Calculated properties

Formula & Space group & Method & Volume [Å³/atom] & experiment \\
\hline
NaS & Cmce, no. 64 & DFT-LDA & 20.3 & NaS (R-3m): volume = 26.23 Å³/atom (diffraction) \\
Sr2AuCu & Amm2 & DFT-LDA & 26.6 & - \\